Computed values

crystal, space group, case, method, remark, result, experiment
tetragonal Rb₂SrCdSb₂, P4̄m2, -, HSE, -, computed smallest direct gap 1.149 eV; hole effective mass (harmonic mean over directions) 0.681 m_e, -
tetragonal K₃TaSe₄, I4̄2m, -, AM05, -, computed smallest direct gap 2.487 eV, -
C4H7BrINTe2, Cc, -1% uniaxial strain along [001], HSE, -, "computed smallest direct gap 2.776 eV; hole effective mass (harmonic mean over directions) 2.262 m_e; ΔE vs. the undeformed cell 0.013 meV per atom; σ (uniaxial, tension positive) -0.050 GPa", -
GaAl3P4, Pmm2, -, GW (G₀W₀@r²SCAN), -, computed smallest direct gap 2.481 eV, -
In2AlGa2P4As, Cm, "+2.4% uniaxial strain along [100], other dimensions held", vdW-DF2, -, computed smallest direct gap 0.666 eV, -
orthorhombic SrCu₃InTe₄, Ama2, -, PBE0, -, computed smallest direct gap 2.338 eV, -
tetragonal Cs₂NaSbO₄, I4̄, -, HSE, -, computed smallest direct gap 4.501 eV, -
tetragonal Ba₅Sb₂OS, P4/mmm, -, r²SCAN0, -, computed smallest direct gap 1.948 eV, -
Zr2N2O, I4/mmm, +3% biaxial strain in the (100) plane, DSH, -, computed smallest direct gap 3.586 eV, -
monoclinic Mo₃PtS₇Te, Pm, -1.2% uniaxial strain along [100], GFN1-xTB (tight binding), doubtful: it relaxed to a cell whose proportions differ from the given one's by over 8%, computed smallest direct gap 0.655 eV, -
orthorhombic ScB₃N₄, Amm2, -, DD-RSH-CAM, -, computed smallest direct gap 4.230 eV, -
2H-tungsten ditelluride, P6₃/mmc, -, vdW-DF-cx, -, computed smallest direct gap 1.027 eV, -
monoclinic Sc₂GeO₅, C2/c, +2% uniaxial strain along [010], DD-r²SCANH, -, computed smallest direct gap 7.417 eV, -
monoclinic Pb₃MoO₆, C2/m, -, HSE12s, -, computed smallest direct gap 2.065 eV; median optical transition energy E_med 5.775 eV, -
rhombohedral InGa₆As₇, R3m, -, HSE, -, computed smallest direct gap 0.888 eV, -
Ca3WO6, P21/c, "+2.4% uniaxial strain along [100], other dimensions held", HSE, -, computed smallest direct gap 4.773 eV; median optical transition energy E_med 9.450 eV, -
orthorhombic CsRb₃P₂Br₁₀, Pmm2, at 1.5 GPa, r²SCAN+D3(BJ), -, computed smallest direct gap 2.651 eV, -
orthorhombic Cs₄Cu₂PSb, Amm2, -, TASK, -, computed smallest direct gap 1.829 eV, -
C14H4Se12, P-1, on the lattice of C14H4S12, GW (G₀W₀@r²SCAN), -, computed smallest direct gap 1.804 eV, -
PbHfO3, R-3, -, HSE, doubtful: it relaxed to a cell whose proportions differ from the given one's by over 8%, computed smallest direct gap 4.956 eV, "PbHfO3 (perovskite, Pbam): band gap 3.4 eV (optical measurement)"
monoclinic Cu2SiS3, Cc, at 5 GPa, HSE, -, computed smallest direct gap 2.796 eV; hole effective mass (harmonic mean over directions) 0.715 m_e, Cu2SiS3 (Cc) at ambient pressure: band gap 2.56 eV (powder)
orthorhombic CdHg₃PbSe₅, Imm2, -, PBE0, -, computed smallest direct gap 1.125 eV, -
cubic Cs₂TlAlCl₆, Fm3̄m, -0.75% biaxial strain in the (111) plane, DD-PBE0, -, computed smallest direct gap 6.382 eV, -
monoclinic Ge₆SSe₄Te, Cm, at 3 GPa, HSE, -, computed smallest direct gap 0.468 eV, -